{"compound": "orthorhombic Ni₂CuTi₅", "space_group": "Imm2, no. 44", "method": "PBEsol", "V/N [Å³ per atom]": 13.9}
{"compound": "SiC", "space_group": "P-4m2", "experiment": "SiC (24-layer polytype, R3m): volume 10.37 Å³/atom (diffraction)", "method": "GFN1-xTB (tight binding)", "V/N [Å³ per atom]": 11.3}
{"compound": "cubic Cr₆InSi", "space_group": "Pm3̄, no. 200", "system": "+1% equibiaxial strain in (001)", "method": "PET-OMat-S (machine-learned potential)", "V/N [Å³ per atom]": 12.9}
{"compound": "orthorhombic PuGe", "space_group": "Pnma, no. 62", "system": "+0.5% equibiaxial strain in (100)", "method": "PET-OMat-S (machine-learned potential)", "remark": "doubtful: it relaxed to a cell whose proportions differ from the given one's by over 8%", "V/N [Å³ per atom]": 23.4}
{"compound": "3R-calcium disilicide", "space_group": "R3̄m, no. 166", "experiment": "CaSi2 (P-3m1): volume 22.25 Å³/atom (diffraction)", "method": "TM", "V/N [Å³ per atom]": 21.9}
{"compound": "In5N4P", "space_group": "R3m", "system": "+2% uniaxial strain along [11-20]", "method": "PBEsol", "V/N [Å³ per atom]": 17.3}
{"compound": "Zr6GaSi", "space_group": "P-6m2", "method": "PBEsol", "V/N [Å³ per atom]": 19.5}
{"compound": "orthorhombic MoFeGa", "space_group": "Imm2, no. 44", "system": "120° spin spiral", "method": "PBEsol", "V/N [Å³ per atom]": 12.8}
{"compound": "monoclinic Ca₅BiPO₂", "space_group": "Cm, no. 8", "method": "r²SCAN", "V/N [Å³ per atom]": 23.2}
{"compound": "rhombohedral SrPbF₆ (strontium hexafluoroplumbate(IV))", "space_group": "R3̄, no. 148", "experiment": "SrPbF6 (P42/mmc): volume 15.20 Å³/atom (diffraction)", "method": "SevenNet-0 (machine-learned potential)", "V/N [Å³ per atom]": 20.7}
{"compound": "tetragonal Zr₄AuCu", "space_group": "I422, no. 97", "method": "EAM (force field)", "V/N [Å³ per atom]": 20.6}
{"compound": "tetragonal CrPt₆Au", "space_group": "P4/mmm, no. 123", "system": "AFM, alternating (110) planes", "method": "r²SCAN", "V/N [Å³ per atom]": 15.3}
{"compound": "tetragonal Ga₂Se₂Te", "space_group": "I4₁md, no. 109", "experiment": "volume 28.26 Å³/atom (diffraction)", "method": "LDA", "V/N [Å³ per atom]": 27.5}
{"compound": "Zr2Mn", "space_group": "I4/mmm", "method": "r²SCAN", "V/N [Å³ per atom]": 18.4}
{"compound": "monoclinic SiF₄ (silicon(IV) fluoride)", "space_group": "C2/c, no. 15", "experiment": "SiF4 (I-43m): volume 15.83 Å³/atom (diffraction)", "method": "vdW-DF-C09", "V/N [Å³ per atom]": 11.7}
{"compound": "tetragonal In₂PSb", "space_group": "P4̄m2, no. 115", "system": "under an applied pressure of 3 GPa", "method": "r²SCAN", "V/N [Å³ per atom]": 23.2}
{"compound": "tetragonal KGaTe₂", "space_group": "I4̄2d, no. 122", "method": "PET-MAD-S 1.6 (machine-learned potential)", "V/N [Å³ per atom]": 36.2}
{"compound": "rock-salt yttrium monoantimonide", "space_group": "Fm3̄m, no. 225", "experiment": "volume 29.28 Å³/atom (diffraction)", "method": "r²SCAN", "V/N [Å³ per atom]": 30.0}
{"compound": "Tl2PbBr4", "space_group": "C2/m", "system": "-1.2% uniaxial strain along [100]", "method": "r²SCAN", "V/N [Å³ per atom]": 36.2}
{"compound": "rhombohedral NaScAg₂Cl₆", "space_group": "R3, no. 146", "system": "under an applied pressure of 6 GPa", "method": "r²SCAN", "V/N [Å³ per atom]": 20.9}
{"compound": "Nb2MoVS8", "space_group": "Pmm2", "method": "rVV10", "V/N [Å³ per atom]": 19.3}
{"compound": "MnV5Cr2", "space_group": "I4/mmm", "method": "HSE06", "V/N [Å³ per atom]": 12.0}
{"compound": "cubic Li₃MgO", "space_group": "Pm3̄m, no. 221", "method": "HSEsol+SOC", "V/N [Å³ per atom]": 13.5}
{"compound": "tetragonal CrAl₃", "space_group": "I4/mmm, no. 139", "system": "uniaxial strain ∥ [001]: -2%", "method": "PBEsol", "remark": "not the ground state", "V/N [Å³ per atom]": 14.2}